DFT results

DFT-PBEsol run on monoclinic Cr8BC3 (space group C2, monoclinic) finished: volume = 8.8 Å³ per atom
MACE-MPA-0 (machine-learned potential) run on monoclinic Ag4ZnIn2 (space group C2/m, monoclinic) finished: volume = 20.1 Å³ per atom
DFT-r2SCAN run on trigonal SrMgPt2Si2 (space group P-3m1, trigonal) finished: volume = 19.2 Å³ per atom
DFT-PBEsol run on Ta2MoN3 (space group Pmc21) finished: volume = 11.0 Å³ per atom
rev-vdW-DF2 run on Zr2TiVTe8 (space group C2/m) finished: volume = 27.6 Å³ per atom
DFT-PBEsol run on Ta2InSe2S2 (space group Imm2) finished: volume = 22.1 Å³ per atom
DFT-PBEsol run on triclinic SrCaPdNiAs4 (space group P1, triclinic) finished: volume = 20.0 Å³ per atom
PET-OMat-S (machine-learned potential) run on tetragonal MnCo2PtNi4 (space group P-4m2, tetragonal) finished: volume = 11.6 Å³ per atom
DFT-r2SCAN run on monoclinic ZnCoTe2O6 (space group P21/c, monoclinic) finished: volume = 12.1 Å³ per atom
DFT-HSE06 run on monoclinic CsK3NiO4 (space group Cm, monoclinic) finished: volume = 19.8 Å³ per atom
r²SCAN+rVV10 run on IrCu2In3 (space group C2/m) finished: volume = 16.4 Å³ per atom
MACE-MPA-0 (machine-learned potential) run on cubic BaCaRuAlO6 (space group F-43m, cubic) (remark: not the ground state) finished: volume = 12.0 Å³ per atom
DFT-PBEsol run on rhombohedral Ag3AuSe2 (space group R32, rhombohedral) finished: volume = 21.3 Å³ per atom [experiment: Ag3AuSe2 (I4132): volume 20.62 Å³/atom (diffraction)]
DFT-r2SCAN run on orthorhombic Ru4Ni (space group Immm, orthorhombic) finished: volume = 13.0 Å³ per atom
DFT-r2SCAN run on hexagonal SnGe (space group P63mc, hexagonal) finished: volume = 28.7 Å³ per atom
MACE-MPA-0 (machine-learned potential) run on Ti5ZnSb2 (space group I4/mcm) finished: volume = 17.6 Å³ per atom